DFT results

PBE+D3(BJ) predicts that a sheet of Janus SnSSe (space group P3m1) (2 layers) has a calculated lowest direct bandgap of 1.183 eV. PBEsol+D3 gives a 2D sheet of monoclinic Bi$_{2}$Sb$_{4}$Te$_{9}$ (space group No. 12) (1 ML) a calculated lowest direct bandgap of 1.007 eV. HSE06@PBE predicts that rhombohedral ordered NaLiTe$_{0.5}$Se$_{0.5}$ (space group No. 160) has a calculated lowest direct bandgap of 2.906 eV. HSE06@PBE gives the (110) facet of zinc-blende InP (thickness t = 8.4 Å) a calculated lowest direct bandgap of 1.935 eV. Experimentally, bulk InP (sphalerite, F-43m) has a band gap of 1.35 eV (at Γ). HSE06 predicts that the (11$\bar{2}$0) facet of trigonal ordered Mg$_{0.5}$Zn$_{0.5}$Se (space group No. 156) (thickness t = 6.1 Å) has a calculated lowest direct bandgap of 3.531 eV. PBE gives the (11-20) surface of InAlPSb (space group R3m) (8.5 Å film) a calculated lowest direct bandgap of 1.007 eV. HSE06@PBE gives the (11-20) surface of SrSnSe2 (space group R-3m) (4.4 Å film) a calculated lowest direct bandgap of 2.686 eV. HSE06@PBE gives GaAl2As2P (space group Cm) a calculated lowest direct bandgap of 2.292 eV. HSE06@PBE predicts that a 2D sheet of monoclinic ordered BiSbS$_{1.5}$Te$_{1.5}$ (space group No. 12) (2-layer slab) has a calculated lowest direct bandgap of 0.910 eV. PBE gives a 2D sheet of trigonal WSSe (space group No. 164) (1 ML) a calculated lowest direct bandgap of 1.815 eV. Experimentally, WSSe (alloy, P63/mmc) has an optical gap of 1.77 eV (1 layer, micro-photoluminescence peak). PBE0@PBE gives a trigonal Zn3SSeTe(11-20) slab (space group P3m1) (film 8.1 angstroms in thickness) a calculated lowest direct bandgap of 3.517 eV. HSE06@PBE predicts that the (100) facet of tetragonal K$_{2}$PtH$_{4}$ (space group No. 139) (thickness t = 5.7 Å) has a calculated lowest direct bandgap of 4.262 eV.